Computed values

Compound & Symmetry & Functional & Result & lab value \\
\hline
CsInCl3 & I4/m & PBEsol & lattice constant a 16.859 Å & - \\
CsCl-type YAu & - & HSE06 & volume 23.2 Å³/atom & volume = 22.54 Å³/atom (diffraction) \\